{"compound": "AlAs3Sc2", "space_group": "Immm, no. 71", "system": "(001) surface plane, 11.5 Å film", "method": "GGA-PBEsol", "workfunction [eV]": 4.27}
{"compound": "Al2Cu3", "system": "film with its surfaces parallel to the (001) planes, about 10 Å thick ({103} on the underlying tetragonal axes), with Sn for the outermost Al", "method": "GGA-PBE", "workfunction [eV]": 4.37}
{"compound": "S4SnTi", "space_group": "C2/m, no. 12", "system": "two-dimensional (2D) nanosheet, 3 layers", "method": "GGA-PBE", "workfunction [eV]": 6.33}
{"compound": "hafnium carbide (HfC)", "system": "film with its surfaces parallel to the (001) planes, about 9 Å thick, with Zr for the outermost Hf", "method": "RPBE", "workfunction [eV]": 3.33}
{"compound": "CGeSi4", "space_group": "P3m1, no. 156", "system": "(11-20) surface plane, 7.2 Å film", "method": "GGA-PBE", "workfunction [eV]": 4.67}
{"compound": "Ni3Sn4", "space_group": "C2/m, no. 12", "system": "(001) surface plane, 15.0 Å film", "method": "GGA-PBEsol", "workfunction [eV]": 4.36}
{"compound": "ordered TiGa0.5Al0.5", "space_group": "Pmmm, no. 47", "system": "(110) surface plane, 4.6 Å film", "method": "GGA-PBE", "workfunction [eV]": 4.07}
{"compound": "CN2Nb2Ta", "space_group": "Immm, no. 71", "system": "(001) surface plane, 9.5 Å film", "method": "rev-vdW-DF2", "workfunction [eV]": 3.78}
{"compound": "ordered Sn0.5Ge0.5Sb2Te4", "system": "Pb_Sb center (site 3 of 4) in a sheet, 12.5% Pb", "method": "optB88-vdW", "remark": "doubtful", "workfunction [eV]": 4.83}
{"compound": "AsPd2", "space_group": "P-62m, no. 189", "system": "(10-10) surface plane, 17.3 Å film", "method": "r²SCAN", "workfunction [eV]": 4.83}
{"compound": "TaNb3N4", "space_group": "Imm2", "system": "(100) surface, 5.9 Å film", "method": "GGA-PBEsol", "workfunction [eV]": 3.94}
{"compound": "PbSi", "space_group": "P6_3mc, no. 186", "system": "(10-10) surface plane, 15.3 Å film", "method": "GGA-PBE", "workfunction [eV]": 4.40}
{"compound": "O4TaTi", "space_group": "I4_1md, no. 109", "system": "(110) surface plane, 4.7 Å film", "method": "GGA-PBEsol", "workfunction [eV]": 4.30}
{"compound": "HfSe2", "system": "Br substituting for Se in a sheet, 7.14% Br", "method": "GGA-PBEsol", "remark": "doubtful", "workfunction [eV]": 5.02}
{"compound": "zinc-blende gallium bismuthide", "space_group": "F-43m, no. 216", "system": "(110) surface plane, 13.4 Å film", "method": "PBE+D3(BJ)", "workfunction [eV]": 4.04}
{"compound": "fluorite-type nickel disilicide", "system": "(110) surface plane, 15.2 Å film", "measured": "NiSi2 (Fm-3m): work function 5.03 eV", "method": "GGA-PBE", "workfunction [eV]": 4.63}
{"compound": "lanthanum nickel carbide (LaNiC2)", "system": "film with its surfaces parallel to the (010) planes, about 9 Å thick (on the ordered crystal's own axes)", "method": "GGA-PBE", "workfunction [eV]": 3.37}
{"compound": "CaCdPt2Sr", "space_group": "Imm2, no. 44", "system": "(010) surface plane, 11.7 Å film", "method": "GGA-PBEsol", "workfunction [eV]": 3.29}
{"compound": "ordered Ga0.5Al0.5N", "space_group": "R-3m, no. 166", "system": "(11-20) surface plane, 5.9 Å film", "method": "GGA-PBE", "workfunction [eV]": 4.72}
{"compound": "MoSi6W2", "space_group": "C222, no. 21", "system": "(001) surface plane, 19.9 Å film", "method": "GGA-PBE", "workfunction [eV]": 4.24}
{"compound": "PbSe2Ta", "space_group": "P-6m2, no. 187", "system": "(11-20) surface plane, 8.5 Å film", "method": "AM05", "workfunction [eV]": 3.99}
{"compound": "FeRu3", "space_group": "P6_3/mmc, no. 194", "system": "(0001) surface plane, 4.2 Å film", "method": "DFT-LDA", "remark": "doubtful", "workfunction [eV]": 5.32}
{"compound": "ZrSnS2Se2", "space_group": "Cm", "system": "sheet, 2 layers", "method": "DFT-LDA", "remark": "doubtful", "workfunction [eV]": 6.27}
{"compound": "CoTa2", "space_group": "I4/mcm, no. 140", "system": "(101) surface plane, 9.7 Å film", "method": "revPBE", "workfunction [eV]": 3.67}
{"compound": "AgCo2Cu", "space_group": "Cm, no. 8", "system": "(010) surface plane, 7.7 Å film", "method": "GGA-PBEsol", "workfunction [eV]": 4.40}
{"compound": "MoReSe4", "space_group": "Cm, no. 8", "system": "two-dimensional (2D) nanosheet, 1 layer", "method": "PBE+D3(BJ)", "workfunction [eV]": 4.31}
{"compound": "monoclinic Cr3Te4", "system": "(110) surface plane, 11.2 Å film", "measured": "Cr3Te4 (C2/m): work function 5.49 eV (film, 7 nm, synchrotron photoemission)", "method": "GGA-PBE", "workfunction [eV]": 4.65}
{"compound": "Cd2Ni3Sn2", "space_group": "C2/m, no. 12", "system": "(110) surface plane, 3.9 Å film", "method": "GGA-PBE", "workfunction [eV]": 4.25}
{"compound": "hcp copper", "space_group": "P6_3/mmc, no. 194", "system": "(11-20) surface plane, 6.4 Å film", "measured": "Cu (Fm-3m): work function 4.7 eV (approximate value, photoelectric)", "method": "GGA-PBEsol", "workfunction [eV]": 4.20}
{"compound": "orthorhombic platinum silicide", "space_group": "Pnma, no. 62", "system": "(010) surface plane, 9.1 Å film", "measured": "PtSi (Pnma): work function 5.4 eV (approximate mid-value of reported values)", "method": "GGA-PBE", "workfunction [eV]": 4.97}
{"compound": "AlCu", "system": "film with its surfaces parallel to the (11-20) planes, about 8 Å thick ({110} on the underlying cubic axes), with Pt for the outermost Cu", "method": "GGA-PBE", "workfunction [eV]": 4.61}
{"compound": "copper chromium disulfide (CuCrS2)", "space_group": "R3m, no. 160", "system": "(11-20) surface plane, 3.5 Å film", "method": "GGA-PBE", "workfunction [eV]": 4.84}